Calculations on tetragonal Mn₂Sb (on the r2SCAN structure) with RPA (remark: from α-Mn) yield an energy of formation of -0.24 eV/atom. Experiment gives it a formation enthalpy of -7.8 kcal/mol, or -0.113 eV/atom (298 K).
With G₀W₀@r2SCAN, we obtain for Tl3AsSe3 in R3m (on the r2SCAN+rVV10 structure) a calculated band gap of 1.34 eV. Experiment gives it a band gap of 1.3 eV.
With PBE0, we obtain for HoPO4 in I41/amd an elastic constant C33 of 391 GPa, an elastic constant C44 of 79.2 GPa and an elastic constant C66 of 20.1 GPa.
With revPBE+D3, we obtain for C15 LaAl₂ an energy of formation of -0.50 eV/atom. In experiments on it, the formation enthalpy is -150.7 kJ/mol.
Calculations on fluorite EuF₂ with RPBE yield a volume of 18.0 Å³/atom. As measured, EuF2 (Fm-3m) has a volume of 16.23 Å³/atom (diffraction).
Calculations on monoclinic GeP in C2/m (on the r2SCAN+rVV10 structure) with QSGW with the vertex yield a calculated least direct gap of 1.41 eV. In experiments on it, the band gap is 0.9 eV.
Calculations on Sr(NO3)2 in Pa-3 with vdW-DF-cx yield a bulk modulus of 34 GPa. Experimentally, it has a bulk modulus of 33.66 GPa (293 K, from ultrasonic elastic constants).
With LAK, we obtain for Al2 Gd1 in Fd3̄m, cubic a volume of 20.8 Å³/atom.
With rev-vdW-DF2, we obtain for Ge1 O3 Sr1 in Pm3̄m, cubic a lattice constant a of 3.826 Å.
Calculations on antifluorite Mg2Sn in Fm-3m (on the r2SCAN structure) with r2SCAN with independent particles and HSE06's gap yield an electronic permittivity of 15.4. Measurements on it find an electronic permittivity of 16.4 (near-infrared refractive index).
With rVV10, we obtain for powellite (CaMoO₄) an elastic constant C33 of 129 GPa, an elastic constant C44 of 36.1 GPa and an elastic constant C66 of 44.4 GPa. Measurements on it find a C33 of 126.5 GPa (single crystal), a C44 of 36.9 GPa (tetragonal 4/m, single crystal) and a C66 of 45.8 GPa (powellite, single crystal, 298 K).
Calculations on Li1 N3 in C2/m, monoclinic with SCAN yield a volume of 10.6 Å³/atom.
With GGA-PBE, we obtain for CdI2-type TiCl₂ an energy of formation of -1.48 eV/atom. Experimentally, it has a formation enthalpy of -513.8 kJ/mol (298 K).
With PBE0, we obtain for Tl-2212 (Tl₂Ba₂CaCu₂O₈) a calculated band gap of 1.98 eV.
Calculations on quartz-type GeO₂ with vdW-DF-cx yield a lattice constant a of 4.951 Å and a lattice constant c of 5.694 Å. Measurements on it find a = 4.97, c = 5.65 Å (low-quartz structure, hexagonal).
Calculations on brucite Mg(OH)2 in P-3m1 with GGA-PBE yield an isotropic shear modulus of 31.2 GPa, an isotropic Young's modulus of 73.8 GPa, an isotropic Poisson's ratio of 0.184, an elastic constant C11 of 148 GPa, an elastic constant C12 of 42.3 GPa and an elastic constant C13 of 7.0 GPa. Measurements on it find a shear modulus of 33.4 GPa (Brillouin elastic constants), a C11 of 156.7 GPa (brucite, trigonal, single crystal, 300 K, Brillouin scattering), a C12 of 44.4 GPa (brucite (CdI2-type, trigonal), single crystal, 300 K, Brillouin spectroscopy) and a C13 of 12 GPa (brucite, trigonal, single crystal, 300 K, Brillouin scattering).
With BLYP, we obtain for cubic BaF₂ a bulk modulus of 51 GPa. In experiments on it, the bulk modulus is 58.06 GPa (298 K, ultrasonic).
Calculations on Cd4 I3 P2 in Pbca, orthorhombic (on the r2SCAN+rVV10 structure) with B3LYP yield a calculated band gap of 2.69 eV.
With revPBE, we obtain for Nd1 O4 P1 in P2₁/c, monoclinic a bulk modulus of 99 GPa. When it is measured, the bulk modulus is 127 GPa (polycrystal).
With DD-r2SCANH, we obtain for spinel Er₂CdS₄ (on the r2SCAN structure) (remark: 4f levels left out) a calculated least direct gap of 2.65 eV. In the lab, it shows an optical gap of 1.8 eV (spinel, approximate, optical absorption).
With an optimally tuned hybrid, we obtain for K3SmAs2S8 in C2/c (on the r2SCAN+rVV10 structure) (remark: 4f levels left out) a calculated least direct gap of 3.92 eV. In experiments on it, the band gap is 2.2 eV (UV/vis/NIR spectroscopy).
Calculations on B11 TiAu in P4/nmm, tetragonal with r2SCAN+rVV10, corrected for spin-orbit coupling yield an energy of formation of -0.50 eV/atom.
Calculations on alpha-Li₂IrO₃ in C2/m, monoclinic with HSE06+D3 yield a calculated band gap of 1.23 eV. In experiments on Li2IrO3 (C2/m), the band gap is 0.34 eV (optical conductivity onset).
Calculations on C2 Co1 Lu1 in Amm2, orthorhombic with DFT-LDA yield a spin moment of Co of 0.00 μB.